DFT results

Task: estimate the r²SCAN+U result for lithium aluminum chromium oxide (Li₄AlCr₃O₈) (space group P2/m).
Answer: formation energy -2.57 eV per atom

Q: What does DFT (r2SCAN) give for zirconium cobalt nitride (Zr₄Co₂N) (space group Fd3̄m)?
A: The formation energy is -0.72 eV per atom.

Q: What does HSEsol give for Sr₂OTe (space group P4/nmm)?
A: The formation energy is -2.42 eV per atom.

Task: estimate the r²SCAN+rVV10 result for silicon monoselenide (space group Pnma).
Answer: formation energy 0.03 eV per atom

Q: What does DFT (r2SCAN) give for intermetallic Ti₂Mo₃ (space group I4/mmm)?
A: The formation energy is -0.09 eV per atom.

Task: estimate the DFT (r2SCAN) result for intermetallic ZrNb₂Al₄ (space group I4/mmm).
Answer: formation energy -0.47 eV per atom

Task: estimate the r²SCAN+U result for potassium nickel oxide (K₂NiO₂) (space group I4/mmm).
Answer: formation energy -1.29 eV per atom

Task: estimate the DFT (r2SCAN) result for yttrium tin nitride (Y₄SnN₃) (space group P6₃/mmc).
Answer: formation energy -1.65 eV per atom

Q: What does DFT (r2SCAN) give for potassium sodium aluminum arsenide (K₂NaAlAs₂) (space group Ibam)?
A: The formation energy is -0.73 eV per atom.

Q: What does DFT (PBEsol) give for hafnium platinum germanide (HfPtGe) (space group Pnma)?
A: The formation energy is -0.96 eV per atom.

Q: What does r²SCAN+U give for fresnoite-type V₃Rb₂O₈?
A: The formation energy is -2.46 eV per atom.

Q: What does DFT (r2SCAN) give for lanthanum tin telluride (La₄SnTe₃) (space group I4/mmm)?
A: The formation energy is -1.67 eV per atom.

Q: What does r²SCANh give for tetragonal trilead tetraoxide?
A: The formation energy is -1.14 eV per atom.
In the lab, it shows a formation enthalpy of -718.4 kJ/mol (298.15 K).

Task: estimate the r²SCANh result for KLuO2 (space group R-3m).
Answer: formation energy -3.02 eV per atom

Q: What does DFT (r2SCAN) give for lanthanum manganese iron silicide (La₂Mn₃FeSi₄) (space group P4̄m2)?
A: The formation energy is -0.59 eV per atom.

Task: estimate the DFT (r2SCAN) result for mercury beryllium selenide (Hg₃BeSe₄) (space group P4̄3m).
Answer: formation energy -0.39 eV per atom

Task: estimate the PBE0 result for barium gallium oxide (Ba₃Ga₄O₉) (space group P1̄).
Answer: formation energy -2.42 eV per atom

Task: estimate the DFT (r2SCAN) result for pyrochlore samarium stannate.
Answer: formation energy -2.82 eV per atom
Measurements on it find a formation enthalpy of -3059 kJ/mol, or -2.882 eV/atom (drop solution calorimetry with the oxides' enthalpies).

Q: What does hybrid DFT (HSE06) give for Cd₂Ge₇O₁₆ (space group P4̄b2)?
A: The formation energy is -1.62 eV per atom.

Q: What does DFT (r2SCAN) give for intermetallic Ti₃NbIr₂ (space group Cmmm)?
A: The formation energy is -0.74 eV per atom.

Task: estimate the DFT (r2SCAN) result for strontium nickel arsenide (Sr₃Ni₄As₄) (space group Immm).
Answer: formation energy -0.79 eV per atom

Task: estimate the r²SCAN+rVV10 result for In₂C₃N₆ (space group R3̄c).
Answer: formation energy -0.07 eV per atom

Task: estimate the DFT (r2SCAN) result for osmium germanide (OsGe) (space group P2₁3).
Answer: formation energy 0.12 eV per atom

Q: What does DFT (r2SCAN) give for SrO2 (space group I4/mmm)?
A: The formation energy is -2.09 eV per atom.
Measurements on it find a formation enthalpy of -153.6 kcal/mol (298 K).